Simulation summary

tetragonal tungsten trioxide in P4/ncc / PET-OMAD-S (machine-learned potential) (remark: without LO-TO splitting) / highest phonon wavenumber at q = 0 (without LO–TO splitting): 1045 cm⁻¹
ordered Ga0.25Al0.75P0.25As0.75 in Amm2, -1.5% (001) biaxial strain / DFT (PBEsol) (remark: without LO-TO splitting) / highest phonon wavenumber at q = 0 (without LO–TO splitting): 412 cm⁻¹
CuO6Sc3 in P-1 / DFT (PBEsol) (remark: without LO-TO splitting) / highest phonon wavenumber at q = 0 (without LO–TO splitting): 665 cm⁻¹
delafossite CuInO2 in R-3m, -0.75% uniaxial strain along [11-20] / HISS (remark: without LO-TO splitting) / highest phonon wavenumber at q = 0 (without LO–TO splitting): 706 cm⁻¹; vs measured: unstrained CuInO2 (3-layer polytype, R-3m): highest zone-centre phonon 678 cm⁻¹ (powder, Raman)
TaWMo4 in Cmmm, -2% biaxial strain in the (010) plane / HSE06 hybrid DFT (remark: without LO-TO splitting) / highest phonon wavenumber at q = 0 (without LO–TO splitting): 296 cm⁻¹
MgAl2O4 in Cmcm / r2SCAN+D3(BJ)-ATM (remark: without LO-TO splitting) / highest phonon wavenumber at q = 0 (without LO–TO splitting): 814 cm⁻¹; vs measured: MgAl2O4 (cubic spinel, Fd-3m): highest zone-centre phonon 782 cm⁻¹ (single crystal, Raman spectroscopy)
Co4NbSc in F-43m, +2% (110) biaxial strain / DFT (PBEsol) (remark: without LO-TO splitting) / highest phonon wavenumber at q = 0 (without LO–TO splitting): 339 cm⁻¹
Br2ClY in C2/m, +1.5% (001) biaxial strain / HSE06+D3 (remark: without LO-TO splitting) / highest phonon wavenumber at q = 0 (without LO–TO splitting): 258 cm⁻¹
ordered Sn1.5Si1.5Pb in P3m1 / DFT (PBEsol) (remark: without LO-TO splitting) / highest phonon wavenumber at q = 0 (without LO–TO splitting): 316 cm⁻¹
Ba4Hf3PbO12 in P4/mmm / DFT (PBEsol) (remark: without LO-TO splitting) / highest phonon wavenumber at q = 0 (without LO–TO splitting): 739 cm⁻¹
Ga2LuPd2 in I4/mmm / SevenNet-l3i5 (machine-learned potential) (remark: without LO-TO splitting) / highest phonon wavenumber at q = 0 (without LO–TO splitting): 246 cm⁻¹
ordered GaP0.5As0.5 in P3m1 / DFT (PBEsol) (remark: without LO-TO splitting) / highest phonon wavenumber at q = 0 (without LO–TO splitting): 372 cm⁻¹